Ca3Ga3Sn2VO14 (P321), on the lattice of Ca3Al3Sn2VO14 by DD-r2SCANH → theoretical smallest direct gap 3.975 eV, median energy of the optical transitions 10.24 eV
Al₆Se₅S (P3m1), ε_biax = -1.5% in the (0001) plane by EV93 → electron effective mass 0.61 m_e
AlNaTe₂ (I4̄2d), with the lattice vectors of AgAlTe₂ by DFT-r2SCAN → theoretical smallest direct gap 3.145 eV
CaTiGeO5 (C2/c) by DFT-HSE06 → volume 12.1 Å³/atom
Ni (Pm-3n) by DFT-HSE06 → theoretical band gap 0.00 eV [measured: Ni (Fm-3m): band gap = 0 eV (a metal, no gap)]
Co₅IrTaTi (Pmm2) by DFT-r2SCAN → formation energy -0.20 eV/atom
ZrFe₂Si₂ (I4/mmm) by DFT (LDA) → density of states within about 0.2 eV of the Fermi level 0.810 states/eV per atom
Hg₇MgS₄Se₄ (P3m1), ε_biax = +2.4% in the (112̄0) plane by N12 → energy relative to the unstrained cell 6.716 meV/atom, mean in-plane stress, positive in tension 1.752 GPa
Ba3Au2Zn2P4 (P-3m1), -2% biaxial strain in the (0001) plane by MACE-MPA-0 (machine-learned potential) → volume 24.1 Å³/atom
Al₄Ga₂P₃Sb₃ (P4̄m2), ordering with P4̄m2 symmetry, 44% of pairs unlike by DFT-PBEsol → volume 24.4 Å³/atom
Ca2AgCuAs2 (P-6m2) by MACE-MPA-0 (machine-learned potential) → formation energy -0.74 eV/atom
AlPbMn₂ (P4/mmm) by DFT-HSE06 (remark: doubtful: the cells may differ in a second way, such as a distortion that only some of them made, so their differences needn't come from the stated change) → largest spin moment on one atom 4.006 μB
Cu₂Cr₄CN (Pmm2) by MS1 (remark: doubtful) → magnetic moment 0.55 μB/atom
NiTi (P31m), +1% uniaxial strain along [0001] by DFT-PBEsol → lattice constant a 7.135 Å, lattice constant c 5.338 Å, density 6.767 g/cm³, mean distance to the nearest neighbour 2.454 Å, shortest distance from Ni to its first shell of neighbours 2.404 Å, longest distance from Ni to its first shell of neighbours 2.934 Å [measured: unstrained NiTi (high-temperature phase, Pm-3m): density = 6.45 g/cm³ (Nitinol, near-equiatomic)]
LaCdSrBaTe₄ (Imma), ordering with Imma symmetry, 50% of pairs unlike by DFT-r2SCAN (remark: doubtful: the average over energy may be far from the value at the Fermi level itself, and can even change the other way) → density of states within about 0.4 eV of the Fermi level 0.463 states/eV per atom
CuNiBa₂As₂ (P6̄m2) by DFT-HSE06 → volume 24.6 Å³/atom